Calculated properties

InSb2S4Cl (C2/m) was studied in PBEsol, where its V/N equals 24 Å³/atom. Measurements on it find a volume of 24.32 Å³/atom (293 K, diffraction).
Ca2ZnSi2O7 (P-421m) (on the r2SCAN+rVV10 structure) was studied in r2SCAN (remark: of the electrons alone, at long wavelengths), where its optical refractive index equals 1.70 and its n_max − n_min equals 0.00912. As measured, it has a refractive index of 1.669 (at 589 nm, in the basal plane).